Computed values

B$_2$NP (space group No. 187)
functional: PBE+D3(BJ)
calculated smallest direct gap: 0.446 eV

AlIn$_2$ScO$_6$ (space group No. 146), P = 10 GPa
functional: DFT-HSE06
calculated smallest direct gap: 5.034 eV

AlScO$_3$ (space group No. 155)
functional: DFT-PBE
remark: without LO-TO splitting
highest-frequency Γ mode without LO–TO splitting: 659 cm-1

Ru$_2$TiHfO$_8$ (space group No. 10), under uniaxial strain of +1.2% in the [100] direction
functional: DFT-PBE
E$_{strained}$ − E$_{unstrained}$: 0.563 meV per atom
uniaxial stress (tension positive): 1.375 GPa

hcp Ir (space group No. 194), (0001) plane strained biaxially by -2%
functional: LAK
mean atomic volume: 14.4 Å³/atom
experiment: unstrained Ir (Fm-3m): volume = 14.15 Å³/atom (diffraction)

AgCuCl2 (space group P3m1)
functional: DFT-PBEsol
D$_{calc}$: 4.694 g/cc
mean distance to the closest neighbouring atom: 2.332 Å
unit-cell parameter a: 3.806 Å
lattice parameter c: 6.832 Å
average Cl-site bond length (4 nearest neighbors): 2.428 Å

Cr$_2$GaCuSe$_6$ (space group No. 146), uniaxial ε_[0001] = +1%, ε$_⊥$ = 0
functional: DFT-PBEsol
mean distance to the closest neighbouring atom: 2.408 Å
d$_{min}$(Cr–first shell): 2.426 Å
longest Cr–neighbour distance in the first coordination sphere: 2.518 Å

InS (space group No. 194), NiAs-type before relaxation
functional: DFT-PBE
DOS within ~0.2 eV of E$_F$: 0.320 states/eV per atom
average band velocity magnitude at E$_F$: 7.311 10⁵ m/s

GeSi$_3$O$_8$ (space group No. 12)
functional: DFT-PBE
D$_{calc}$: 4.667 g/cc
mean distance to the closest neighbouring atom: 1.788 Å
unit-cell parameter a: 8.575 Å
b: 5.499 Å
lattice parameter c: 4.299 Å
interaxial angle β in the conventional cell: 90.50 degrees

cubic perovskite RbMnF3 (space group Pm-3m), +2% uniaxial strain along [110]
functional: DFT-r2SCAN
magnetic moment per atom: 0.00 Bohr magnetons per atom

Zr$_3$CrN$_4$ (space group No. 166)
functional: DFT-PBE
D$_{calc}$: 7.040 g/cc
mean distance to the closest neighbouring atom: 2.223 Å
unit-cell parameter a: 3.208 Å
lattice parameter c: 30.30 Å
average Zr-site bond length (6 nearest neighbors): 2.278 Å

NbRb$_3$Se$_4$ (space group No. 121)
functional: revTPSS
electron band mass: 1.31 m_e

CrLaTeO$_6$ (space group No. 162)
functional: DFT-PBEsol
DOS within ~0.4 eV of E$_F$: 0.406 states/eV per atom
spin polarization near the Fermi level: 52.61 %
maximum atom-resolved spin moment: 2.045 μ_B
energy relative to the P$\bar{3}$1c ordering: 178.3 meV per atom

MoGeSi (space group No. 107), (001) plane strained biaxially by +3%
functional: PET-MAD-S 1.6 (machine-learned potential)
E$_{strained}$ − E$_{unstrained}$: 34.12 meV per atom
mean in-plane normal stress in the tension-positive convention: 12.35 GPa

Zn$_3$CdS$_2$Se$_2$ (space group No. 35), (100) plane strained biaxially by +0.8%
functional: DFT-PBE
unit-cell parameter a: 7.993 Å
b: 8.149 Å
lattice parameter c: 5.747 Å
D$_{calc}$: 4.708 g/cc
mean distance to the closest neighbouring atom: 2.439 Å
d$_{min}$(Zn–first shell): 2.396 Å

PtZrGe (space group No. 131)
functional: DFT-PBEsol
energy relative to the F$\bar{4}$3m ordering: 414.3 meV per atom

FeSi-type RuSi (space group P213), -0.75% biaxial strain in the (001) plane
functional: GW (G₀W₀@PBE)
remark: doubtful: the step to a band edge, which was taken from another method's bands, may not hold here
calculated band-gap energy: 0.36 eV
experiment: unstrained RuSi (P213): band gap = 0.26 eV (electrical transport)

2H-WSe$_2$
functional: GW (G₀W₀@PBE)
remark: doubtful
calculated band-gap energy: 2.03 eV
experiment: band gap = 1.2 eV (2H)

Cu$_4$Cd$_3$O$_7$ (space group No. 44)
functional: SevenNet-0 (machine-learned potential)
mean atomic volume: 12.3 Å³/atom

SrCsBr$_3$ (space group No. 62)
functional: DFT-r2SCAN
directionally averaged hole effective mass (harmonic mean): 1.417 m_e

Pt$_4$YLaSi$_4$ (space group No. 65), under uniaxial strain of -1% in the [100] direction
functional: PET-OMAD-S (machine-learned potential)
mean atomic volume: 17.9 Å³/atom

ZrHfSi$_2$O$_8$ (space group No. 3)
functional: DFT (LDA)
remark: doubtful: it includes the strain energy of another functional's geometry
E$_{form}$: -3.36 eV atom⁻¹

Ba$_2$CsAsBr$_2$ (space group No. 187)
functional: DFT-r2SCAN
incompressibility: 22 GPa

Sn7Si5 (space group P3m1), +2.4% uniaxial strain along [11-20]
functional: LAK
calculated band-gap energy: 0.00 eV